Simulation summary

| Formula | Space group | Case | Theory | Remark | Result | measured |
|---|---|---|---|---|---|---|
| PbSnSe2 | R-3m | - | r2SCAN meta-GGA | doubtful: the gap is so narrow that the bands may be crossed or inverted | calculated smallest valence-to-conduction band gap at the same k-point 0.100 eV | - |
| Na4SSe | P4/mmm | -2% biaxial strain in the (001) plane | GW (G0W0@PBE) | - | calculated VBM–CBM gap 3.97 eV | - |
| tungsten disulfide (WS2) | P6_3/mmc | +3.6% biaxial strain in the (0001) plane | PBE+D3(BJ) | - | calculated VBM–CBM gap 0.57 eV | unstrained WS2 (2H, P63/mmc): band gap = 1.4 eV (bulk, indirect) |
| ordered Sc0.8In0.2N | R-3m | - | DFT (PBEsol) | - | V/N 11.5 A^3/atom | - |
| Ce2CuS4 | I4/mmm | - | SevenNet-0 (machine-learned potential) | - | ΔEf -1.43 eV atom⁻¹ | - |
| Li2PdP2O7 | Imma | +2.25% uniaxial strain along [100], other dimensions held | DFT (PBE) | - | total energy per atom referenced to zero strain 0.373 meV atom⁻¹; applied uniaxial stress (σ > 0 for tension) 0.832 GPa | - |
| ZrTa2C3 | P-3m1 | - | MACE-MPA-0 (machine-learned potential) | - | ΔEf -0.77 eV atom⁻¹ | - |
| Mg14AlSb | P-6m2 | - | DFT (PBEsol) | - | V/N 22.0 A^3/atom | - |
| PbCr3O7 | P2_1/m | - | PBE+U | - | largest atomic spin magnetic moment 2.600 Bohr magnetons | - |
| ilmenite-type cadmium metastannate | - | -1.5% biaxial strain in the (0001) plane, other dimensions held | DFT (PBEsol) | - | conduction-band effective mass 0.18 m_0 | - |
| Ag2MnNiF7 | Imma | - | PBE+U | - | ΔEf -2.10 eV atom⁻¹ | - |
| GaAl4PAs4 | R3m | -1% biaxial strain in the (0001) plane | PET-OMat-S+D3(BJ) (machine-learned potential) | - | V/N 21.9 A^3/atom | - |
| ordered Cd0.25Zn0.75S0.75Se0.25 | P3m1 | +4.5% biaxial strain in the (0001) plane | PET-OMat-S (machine-learned potential) | - | V/N 23.9 A^3/atom | - |
| lead bromide (PbBr2) | Cmce | +2% biaxial strain in the (001) plane | rev-vdW-DF2 | - | V/N 36.8 A^3/atom | unstrained PbBr2 (Pnma): volume = 30.32 Å³/atom (diffraction) |
| Ge2SnTiO6 | P4/mmm | - | DFT (PBE) | - | bulk modulus 168 GPa | - |
| h-scandium nitride | P6_3/mmc | - | SevenNet-0 (machine-learned potential) | - | V/N 13.5 A^3/atom | ScN (Fm-3m): volume = 11.46 Å³/atom (diffraction) |
| ordered Sn0.5Si0.5O2 | P-6m2 | - | GW (G0W0@PBE) | - | calculated smallest valence-to-conduction band gap at the same k-point 5.632 eV | - |
| TaSnS2Se2 | C2/m | on the lattice of TaPtS2Se2 | PBE+D3(BJ) | - | mean NN distance 2.513 Å; mean Sn-site bond distance (CN = 6) 2.631 Å | - |
| ZrGeSi2O8 | Pm | - | DFT (PBE) | - | conduction-band effective mass 0.67 m_0 | - |
| L12 TiAl3 | Pm-3m | - | DFT (PBE) | - | density of states N(E) averaged over approximately EF ± 0.2 eV 0.578 states/eV per atom; average Fermi velocity 5.223 10⁵ m/s | - |
| antiperovskite Sc3InN | Pm-3m | - | DFT (PBE) | - | density of states N(E) averaged over approximately EF ± 0.2 eV 0.449 states/eV per atom | - |
| monoclinic aluminum niobate | - | +1.5% biaxial strain in the (100) plane | optB86b-vdW | doubtful | conduction-band effective mass 1.36 m_0 | - |
| CaO3 | Pmm2 | - | SevenNet-0 (machine-learned potential) | doubtful: it relaxed to a cell whose proportions differ from the given one's by over 8%; without LO-TO splitting | highest-frequency Γ mode without LO–TO splitting 426 cm^-1 | - |
| LaBiSc2O6 | P3m1 | - | PET-OMAD-S (machine-learned potential) | - | V/N 13.4 A^3/atom | - |
| zincochromite (zinc chromite) | - | +2.4% biaxial strain in the (001) plane, other dimensions held | LDA+U | not the ground state | magnetic moment 0.86 μB per atom | - |
| InGaScAlS6 | R3 | - | DFT (PBEsol) | - | V/N 19.3 A^3/atom | - |
| In5AlP6 | Pm | - | SevenNet-0 (machine-learned potential) | - | lowest optical phonon frequency at Γ (imaginary shown as negative) 57.38 cm^-1 | - |
| GeSiO4 | Cmmm | - | HSE06 hybrid DFT | - | calculated VBM–CBM gap 4.37 eV | - |
| ordered Cd0.25Zn0.75O | P3m1 | - | DFT (PBEsol) | doubtful: it includes the strain energy of another functional's geometry | ΔEf -1.30 eV atom⁻¹ | - |
| cubic NaTaO3 | Pm-3m | +3% shear strain between [110] and [001] | PBE0@PBE | - | calculated VBM–CBM gap 4.76 eV | unstrained NaTaO3 (perovskite, Pnma): band gap = 4.0 eV (powder, solid-state synthesis at 850 °C) |
| ordered NaCl0.8Br0.2 | I4/mmm | on the lattice of Ag5Cl4Br | PBE+D3(BJ) | - | calculated smallest valence-to-conduction band gap at the same k-point 5.141 eV | - |
| HfSSe | P2/m | - | PBE+D3(BJ) | - | distance from sulfur to the closest atom in its first coordination shell 2.539 Å; longest S–neighbour distance in the first coordination sphere 2.544 Å | - |